Crystal  Space group  System  experimental value  Functional  Remark  Result
Nb2MoCN2  P-6m2  In_{Mo}, 1 in 4  -  SCAN  doubtful: it includes the strain energy of another functional's geometry  substitution energy E_sub 3.80 eV
(1 1 0) B2 ScAl surface  Pm-3m  11.8 Å film  -  DFT (r2SCAN)  -  work function Φ 3.81 eV
ZrSSe  P3m1  -  ZrSSe (alloy, P-3m1): band gap 1.32 eV (optical absorption)  DFT-LDA  -  computed band gap 0.31 eV
Cs  -  slab cut parallel to the (110) plane, about 8 Å thick, with Ba for the outermost Cs  -  DFT (PBE)  -  work function Φ 2.45 eV
alpha-AgGaO2  R-3m  -  band gap 2.5 eV (3-layer polytype, powder, diffuse reflectance)  PBE0@PBE  -  computed widest band gap in the vicinity of the Fermi level 2.602 eV; computed occupied-unoccupied gap 2.602 eV
Ta5TiC6  Cmmm  Ge substituting for C (site 1 of 4), 16.7% Ge  -  DFT (PBEsol)  -  D(E) averaged from about 0.4 eV below to about 0.4 eV above EF 0.327 states/eV per atom
(1 1 0) ordered Mg0.5Zn0.5O surface  P4/mmm  12.7 Å film  -  DFT (PBEsol)  -  electron affinity χ 3.23 eV
CuSiO3  Pmma  ultrathin sheet, 1 layer  -  DFT-LDA  not the ground state  IP 7.19 eV
(1 1 0) Ti2SnN3Br surface  P4/mmm  8.6 Å film  -  DFT (PBE)  doubtful: it includes the strain energy of another functional's geometry  surface energy per unit area -0.59 J m-2
CdHgZnTe3  Imm2  (010) surface, 4.5 Å film  -  PET-OMat-S (machine-learned potential)  -  surface energy per unit area 0.13 J m-2
ZrTi2N3  Immm  -  -  PET-OMat-S (machine-learned potential)  -  lowest zone-centre optic mode frequency (negative when imaginary) 161.5 cm⁻¹
ordered Hf0.25Ti0.75Si  Pm  -  -  r2SCAN+rVV10  -  D(E) averaged from about 0.4 eV below to about 0.4 eV above EF 0.337 states/eV per atom
(0001) corundum-type In2O3 surface  R-3c  9.7 Å film  In2O3 (Ia-3): ionisation energy 8.15 eV  DFT (PBEsol)  -  IP 6.54 eV
rutile SnO2  P42/mnm  (100) surface, 9.7 Å film  -  DFT (PBE)  -  mean nearest-neighbour distance 2.051 Å; slab thickness between the outermost nuclei 9.384 Å; smallest interatomic separation 2.021 Å
Ru2GeSi  P21  -  RuSi0.5Ge0.5 (alloy, P213): band gap 0.2 eV (electrical transport)  hybrid DFT (HSE06)  doubtful: the step to a band edge, which was taken from another method's bands, may not hold here  computed band gap 0.62 eV
(1 0 0) ordered Zr0.5Ti0.5Si surface  Pmn2_1  7.5 Å film  -  DFT (PBEsol)  doubtful: it includes the strain energy of another functional's geometry  surface energy per unit area 2.06 J m-2
(1 1 0) ordered Sc0.5In0.5N surface  P4/mmm  11.4 Å film  -  DFT (PBE)  -  electron affinity χ 3.66 eV
antifluorite Mg2Pb  -  -  a = 6.836 Å (antifluorite, 298 K), density 5.1 g/cm³ (antifluorite)  DFT (PBE)  -  unit cell dimension a 6.915 Å; density 5.138 g cm⁻³; mean nearest-neighbour distance 2.994 Å; smallest interatomic separation 2.994 Å
RhCo2Ni2  Immm  -  -  DFT (PBEsol)  -  average bond length from Ni to its 12 closest atoms 2.518 Å
2H-MoTe2  P6_3/mmc  ultrathin sheet, 1 layer  MoTe2 (P63/mmc): ionisation energy 4.9 eV ((0001) face, photoemission)  SCAN  -  IP 4.96 eV
Si3Ge5  P-43m  -  -  DFT-LDA  -  highest Γ-point phonon frequency of the simulation cell 409.9 cm⁻¹; ΔH_mix from the Fd-3m end members Ge and Si 16.09 meV per atom
NaTh3  Pm-3m  -  -  DFT (PBEsol)  -  mean atomic volume 30.3 Å³ per atom
(0 0 1) MnFe2Ni3 surface  P2/m  12.2 Å film  -  WC  -  magnetic moment 1.59 μB/atom
CuPt-ordered InAlP2  R3m  Sn substituting for Al, 14.3% Sn  -  DFT (PBEsol)  -  unit cell dimension a 4.047 Å; lattice parameter c 19.60 Å; ⟨d⟩ from the doped site to its 4 NNs 2.618 Å; per-atom volume change ΔV/V0 2.046 %
alpha-cristobalite SiO2  P41212  neutral Si vacancy, 24-atom cell  -  DFT (PBE)  -  total magnetic moment per cell 4 μ_B; highest spin moment of any atom 0.565 μ_B
GeSiO4  P21/c  -  -  SevenNet-0+D3(BJ) (machine-learned potential)  -  mean atomic volume 8.7 Å³ per atom
KAg3Se2  C2/m  -  -  SevenNet-0 (machine-learned potential)  -  formation energy from the elements -0.43 eV/atom
α-Sr2VO4  I4/mmm  -  -  DFT (r2SCAN)  -  D(E) averaged from about 0.2 eV below to about 0.2 eV above EF 0.281 states/eV per atom; spin polarisation near the Fermi level 97.24 %; highest spin moment of any atom 0.998 μ_B
Ra  -  slab cut parallel to the (110) plane, about 11 Å thick  -  DFT (PBEsol)  -  D(E) averaged from about 0.2 eV below to about 0.2 eV above EF 0.975 states/eV per atom
ordered BaZr0.5Ti0.5O3  P4mm  -  -  DFT (PBE)  doubtful  hole effective mass mh* harmonically averaged over directions 1.347 m0
MgSb2O6  P42/mnm  neutral O vacancy (site 1 of 2), 36-atom cell, from the pure elements  -  MACE-MPA-0+D3(BJ) (machine-learned potential)  -  formation energy E_f 4.10 eV
(0 0 1) GdGaO3 surface  C2/m  5.8 Å film  -  SevenNet-0 (machine-learned potential)  -  surface energy per unit area 1.26 J m-2